compound	space group	case	experimental value	method	remark	result
BaSrMg6Ag4	Pmmm, #47	1 + 1 superlattice	-	r2SCAN	-	mean atomic volume 24.7 Å³/atom
rutile SnO2	P42/mnm	-	volume 11.91 Å³/atom (diffraction)	HSE06	-	mean atomic volume 12.1 Å³/atom
CaSn2Se3	P-3m1, #164	-	-	HLE17	-	mh* (harmonic average over directions) 0.248 m₀
Cs2MnCdBr6	P-3m1, #164	1 + 1 superlattice	-	HSE06	-	net magnetic moment μ 0.50 μB/atom
AgAuAl2	P-1	2 + 2 superlattice	-	r2SCAN	-	ρ 8.800 g cm⁻³; average nearest-neighbor distance 2.620 Å; lattice constant a 6.310 Å; lattice constant b 6.544 Å; c lattice constant 6.574 Å; mean Au–neighbor distance (6 nearest neighbors) 2.668 Å
NbMoN	P4/nmm, #129	-	a = 3.095, c = 7.799 Å	r2SCAN	-	ρ 9.030 g cm⁻³; average nearest-neighbor distance 2.172 Å; lattice constant a 3.090 Å; c lattice constant 7.814 Å; mean nearest-neighbor distance dNN(Mo) 2.156 Å
MoCr5AlGa	P-4m2, #115	2 + 2 superlattice	-	PBEsol	-	density of states within about 0.4 eV of the Fermi energy 0.656 states/eV per atom
TiMgGa	P63/mmc	-	-	HSE06	-	mean atomic volume 16.9 Å³/atom
InVO4	Cmcm	-	-	MVS	doubtful	mh* (harmonic average over directions) 1.444 m₀
HfTiAg2	P4mm, #99	1 + 1 superlattice	-	PBEsol	-	formation energy from the elements -0.08 eV per atom
Zn2TeSe	I-42d	-	-	Stillinger-Weber (force field)	-	mean atomic volume 25.6 Å³/atom
Os8AlGa	P4/n, #85	2 + 2 superlattice	-	r2SCAN	-	density of states within about 0.4 eV of the Fermi energy 0.920 states/eV per atom